At the DFT-LDA level, a Zn dopant on a Ga site (site 2 of 2) in Ga$_2$AlN$_3$ (space group P6$_3$mc, hexagonal) (1 in every 16 substituted) shows a calculated maximum gap around the Fermi energy of 2.304 eV and a calculated gap between the highest occupied and lowest unoccupied levels of 0.000 eV. As measured, Ga2AlN3 (alloy, P63mc) has a band gap of 4.09 eV (film, photoluminescence peak).
According to HSE06@PBE, a neutral Se-on-S antisite defect (site 1 of 5) in Cd$_7$S$_5$Se$_2$ (space group R3m, rhombohedral) (42-atom simulation cell) has a calculated maximum gap around the Fermi energy of 1.370 eV and a calculated gap between the highest occupied and lowest unoccupied levels of 1.370 eV.
According to DFT (PBE), Na2MnCl4 (space group Pbam) has a calculated maximum gap around the Fermi energy of 2.105 eV and a calculated gap between the highest occupied and lowest unoccupied levels of 2.105 eV.
At the HSE06@PBE level, Ga2SeS (space group P-3m1) shows a calculated maximum gap around the Fermi energy of 1.955 eV and a calculated gap between the highest occupied and lowest unoccupied levels of 1.955 eV.
At the DFT (PBEsol) level, a neutral Al-on-In antisite defect (next to 1 As and 3 Sb) in ordered In$_{0.4}$Al$_{0.6}$As$_{0.4}$Sb$_{0.6}$ (space group Cm, monoclinic) (30-atom simulation cell) shows a calculated maximum gap around the Fermi energy of 0.497 eV and a calculated gap between the highest occupied and lowest unoccupied levels of 0.497 eV.
At the r²SCAN0 level, Al$_3$NAs$_2$ (space group I$\bar{4}$m2, tetragonal) shows a calculated maximum gap around the Fermi energy of 1.824 eV and a calculated gap between the highest occupied and lowest unoccupied levels of 1.824 eV.
At the r2SCAN meta-GGA level, yttrium orthoniobate (space group P2/c, monoclinic) shows a calculated maximum gap around the Fermi energy of 3.863 eV and a calculated gap between the highest occupied and lowest unoccupied levels of 3.863 eV. Experiment gives YNbO4 (C2/c) an optical gap of 4.4 eV (at an unstated temperature, from Tauc plots of transmittance, on a single crystal).
According to HSEsol, a Te dopant on a Cl site in matlockite-type BaFCl (1 in every 8 substituted) has a calculated maximum gap around the Fermi energy of 3.477 eV, a calculated gap between the highest occupied and lowest unoccupied levels of 1.280 eV, a total spin moment per cell of 1 μ_B and a largest on-site spin moment of 0.468 μ_B.
According to PBEsol+D3(BJ), a neutral Al-site vacancy in GaAlO$_3$ (space group R32, rhombohedral) (40-atom simulation cell) has a calculated maximum gap around the Fermi energy of 3.740 eV and a calculated gap between the highest occupied and lowest unoccupied levels of 0.000 eV. Experiment gives GaAlO3 (alloy, R-3c) a band gap of 6.45 eV (film, XPS energy-loss onset).
According to r2SCAN meta-GGA, calcite calcium carbonate (space group R$\bar{3}$c, rhombohedral) has a calculated maximum gap around the Fermi energy of 5.734 eV and a calculated gap between the highest occupied and lowest unoccupied levels of 5.734 eV.
According to HSE06@PBE, a neutral O-site vacancy (site 2 of 3) in θ-aluminum(III) oxide (30-atom simulation cell) has a calculated maximum gap around the Fermi energy of 4.770 eV and a calculated gap between the highest occupied and lowest unoccupied levels of 4.770 eV. In the lab, undoped Al2O3 (θ, C2/m) shows a band gap of 7.4 eV.
According to revTPSS, SiC (space group P3m1) has a calculated maximum gap around the Fermi energy of 1.595 eV and a calculated gap between the highest occupied and lowest unoccupied levels of 1.595 eV. In the lab, SiC (α, P63mc) shows a band gap of 3.0 eV (300 K).
According to TPSS, a Te dopant on an As site (site 2 of 5) in ordered In$_{0.6}$Al$_{0.4}$As (space group Cm, monoclinic) (1 in every 15 substituted) has a calculated maximum gap around the Fermi energy of 0.502 eV and a calculated gap between the highest occupied and lowest unoccupied levels of 0.000 eV.
At the vdW-DF-cx level, Ga$_2$Al$_2$GeO$_8$ (space group C2/m, monoclinic) shows a calculated maximum gap around the Fermi energy of 3.028 eV and a calculated gap between the highest occupied and lowest unoccupied levels of 3.028 eV.
According to GFN1-xTB (tight binding), 2H-WSe2 (space group P63/mmc) has a calculated maximum gap around the Fermi energy of 1.349 eV and a calculated gap between the highest occupied and lowest unoccupied levels of 1.349 eV. As measured, it has a band gap of 1.2 eV (indirect).
At the DFT (PBEsol) level, ZnCo$_2$S$_4$ (space group Fd$\bar{3}$m, cubic) shows a calculated maximum gap around the Fermi energy of 0.527 eV and a calculated gap between the highest occupied and lowest unoccupied levels of 0.527 eV.
At the HSE06@PBE level, a neutral Cl-site vacancy in muriate of potash (space group Immm, orthorhombic) ((110)-oriented, in-plane biaxial strain of -1%, supercell size 32 atoms) shows a calculated maximum gap around the Fermi energy of 4.970 eV, a calculated gap between the highest occupied and lowest unoccupied levels of 0.666 eV, a total spin moment per cell of 1 μ_B and a largest on-site spin moment of 0.007 μ_B. Experiment gives undoped KCl (phase not stated) a band gap of 8.5 eV (approximate, exciton absorption not clearly separated, optical absorption).
At the DFT-LDA level, a neutral Mg interstitial in β-NaFeO2-type magnesium silicon nitride (32-atom simulation cell) shows a calculated maximum gap around the Fermi energy of 2.459 eV and a calculated gap between the highest occupied and lowest unoccupied levels of 0.911 eV. In the lab, undoped MgSiN2 (wurtzite-type superstructure, orthorhombic, Pna21) shows a band gap of 5.6 eV (powder, X-ray absorption and emission spectroscopy).
According to PBE0, beta-indium(II) selenide (space group P6$_3$/mmc, hexagonal) has a calculated maximum gap around the Fermi energy of 1.833 eV and a calculated gap between the highest occupied and lowest unoccupied levels of 1.833 eV. Measurements on it find a band gap of 1.34 eV (12 K, photoluminescence).
At the HSE06@PBE level, ordered In$_{0.75}$Ga$_{0.25}$Te$_{0.25}$Se$_{0.75}$ (space group P3m1, trigonal) shows a calculated maximum gap around the Fermi energy of 0.938 eV and a calculated gap between the highest occupied and lowest unoccupied levels of 0.938 eV.
According to PBE0, Ag substituting for Mg (site 2 of 2) in MgTiGeO5 (space group Amm2) (1 in 6) (remark: doubtful) has a calculated maximum gap around the Fermi energy of 2.849 eV.
At the HSE06 hybrid DFT level, a Pb dopant on a Sc site in scandium sesquioxide (space group R$\bar{3}$c, rhombohedral) (with 3.57% lead) shows a calculated maximum gap around the Fermi energy of 2.657 eV, a calculated gap between the highest occupied and lowest unoccupied levels of 1.292 eV, a total spin moment per cell of 1 μ_B and a largest on-site spin moment of 0.160 μ_B. In the lab, undoped Sc2O3 (Ia-3) shows a band gap of 6.3 eV.
At the HSE06 hybrid DFT level, a neutral Mg-on-I antisite defect in a sheet of magnesium diiodide (36-atom simulation cell) shows a calculated maximum gap around the Fermi energy of 1.709 eV, a calculated gap between the highest occupied and lowest unoccupied levels of 1.349 eV, a total spin moment per cell of 1 μ_B and a largest on-site spin moment of 0.089 μ_B.
According to DFT-LDA, beta-gallium monoselenide has a calculated maximum gap around the Fermi energy of 0.778 eV and a calculated gap between the highest occupied and lowest unoccupied levels of 0.778 eV. Experimentally, it has a band gap of 2.0 eV.
At the DFT (PBEsol) level, a Cd dopant on an Al site in ordered Mg$_{0.5}$Zn$_{0.5}$Al$_2$O$_4$ (space group I$\bar{4}$m2, tetragonal) (1 in every 8 substituted) shows a calculated maximum gap around the Fermi energy of 3.046 eV and a calculated gap between the highest occupied and lowest unoccupied levels of 0.000 eV.
At the DFT (PBEsol) level, alpha-GeTe (space group R3m) (under +1.6% of biaxial strain in the (0001) plane) shows a calculated maximum gap around the Fermi energy of 0.429 eV and a calculated gap between the highest occupied and lowest unoccupied levels of 0.429 eV. As measured, unstrained GeTe (distorted rock salt, R3m) has a band gap of 0.6 eV.
At the rev-vdW-DF2 level, Fe substituting for Sn in HfSnS2Se2 (space group P3m1) (1 in 4) (remark: doubtful) shows a calculated maximum gap around the Fermi energy of 0.242 eV.
At the DFT-LDA level, zinc-blende Si$_{0.5}$Ge$_{0.5}$ (space group F$\bar{4}$3m, cubic) (remark: doubtful: the k-points may have missed a band edge, or a crossing of bands) shows a calculated maximum gap around the Fermi energy of 0.637 eV and a calculated gap between the highest occupied and lowest unoccupied levels of 0.637 eV. Measurements on Si0.5Ge0.5 (alloy, amorphous) find an optical gap of 1.43 eV (film, hydrogenated a-Si,Ge:H, about 50 at.% Ge, magnetron sputtered, Tauc plot).
At the DFT-LDA level, a neutral S-site vacancy (site 2 of 4) in Mg$_5$ZnS$_6$ (space group Cmmm, orthorhombic) (24-atom simulation cell) shows a calculated maximum gap around the Fermi energy of 1.633 eV and a calculated gap between the highest occupied and lowest unoccupied levels of 1.633 eV.
According to DFT-LDA, ordered Mo$_{0.5}$W$_{0.5}$S$_2$ (space group P$\bar{6}$m2, hexagonal) has a calculated maximum gap around the Fermi energy of 0.727 eV and a calculated gap between the highest occupied and lowest unoccupied levels of 0.727 eV. Experiment gives Mo0.5W0.5S2 (alloy, P63/mmc) a band gap of 1.4 eV (photoluminescence at ambient conditions).
According to r2SCAN meta-GGA, Ca$_3$AsCl$_3$ (space group Pm$\bar{3}$m, cubic) has a calculated maximum gap around the Fermi energy of 2.186 eV and a calculated gap between the highest occupied and lowest unoccupied levels of 2.186 eV.
According to HSEsol, a Te dopant on an I site (3-fold site) in strontium diiodide (space group Pnma, orthorhombic) (1 in every 16 substituted) has a calculated maximum gap around the Fermi energy of 2.610 eV, a calculated gap between the highest occupied and lowest unoccupied levels of 1.457 eV, a total spin moment per cell of 1 μ_B and a largest on-site spin moment of 0.461 μ_B.